First-principles data

1. Ra2GeO4 (I4/mmm), (001) surface, 13.3 Å film: HSE06 theoretical band gap 2.88 eV
2. Ir3RhIn4 (I4/mmm): HSE06 theoretical band gap 0.00 eV
3. orthorhombic MgGeN2 (Pna21): r²SCAN+rVV10 theoretical band gap 3.41 eV [experiment: MgGeN2 (Pna21): band gap = 4.28 eV (film, optical transmittance)]
4. Al2Ga2PAs2Sb (P1): evGW@r²SCAN theoretical band gap 1.70 eV
5. V$_{8}$Ir (No. 139), (1 0 0) facet, film thickness 13.3 Å: HSE06 theoretical band gap 0.00 eV
6. AgCu$_{4}$Al$_{3}$ (No. 156), (11$\bar{2}$0) facet, film thickness 4.1 Å: BEEF-vdW theoretical band gap 0.00 eV
7. Ta3B2, (101) film, about 9 Å thick: HISS theoretical band gap 0.00 eV
8. HfAuIn (P-6m2), (11-20) surface, 7.0 Å film: BEEF-vdW theoretical band gap 0.00 eV
9. Sc$_{2}$Au$_{4}$ZnGa (No. 166), (10$\bar{1}$0) facet, film thickness 6.6 Å: HSE06 theoretical band gap 0.00 eV
10. HfPd2Cu (P4/mmm), (110) surface, 9.4 Å film: HSE06 theoretical band gap 0.00 eV
11. Fe$_{13}$InGa$_{2}$ (No. 38): PBEsol+DMFT theoretical band gap 0.00 eV
12. VCo3Ga2 (P4/mmm): HSE03 theoretical band gap 0.00 eV
13. PbCdSn$_{2}$Te$_{4}$ (No. 12), (0 1 0) facet, film thickness 4.4 Å: r2SCAN theoretical band gap 1.17 eV
14. MoCoGa (F-43m), (110) surface, 9.8 Å film: PBEsol theoretical band gap 0.00 eV
15. Zn$_{2}$PCl (No. 122): HSE06 theoretical band gap 2.86 eV
16. IrBiSe (No. 198), (0 0 1) facet, film thickness 12.6 Å: HSE12s+SOC theoretical band gap 0.56 eV
17. Ti$_{6}$C$_{3}$N$_{2}$ (No. 12), (1 1 0) facet, film thickness 4.3 Å: PBEsol theoretical band gap 0.00 eV
18. PtS$_{2}$Cl$_{2}$ (No. 12): HSE06+D3 theoretical band gap 1.40 eV
19. Y5CuIn4 (P4/mmm), (110) surface, 9.9 Å film: PBEsol theoretical band gap 0.00 eV
20. ordered Sr$_{0.2}$Ca$_{0.8}$O (No. 12), (0 1 0) facet, film thickness 5.1 Å: HISS theoretical band gap 3.07 eV
21. ScPt5Sb (P4/mmm): HSEsol theoretical band gap 0.00 eV
22. RuAl$_{2}$ (No. 139), (0 0 1) facet, film thickness 8.4 Å: WC theoretical band gap 0.00 eV [experiment: bulk RuAl2 (Fddd): band gap = 0.3 eV (polycrystal, 95% dense, Arrhenius fit of resistivity above 500 K)]
23. KVCl$_{6}$ (No. 216), (1 1 0) facet, film thickness 6.8 Å: r²SCAN+D3(BJ)-ATM theoretical band gap 1.06 eV
24. Ra$_{2}$TeH$_{2}$ (No. 139): MS2 theoretical band gap 2.03 eV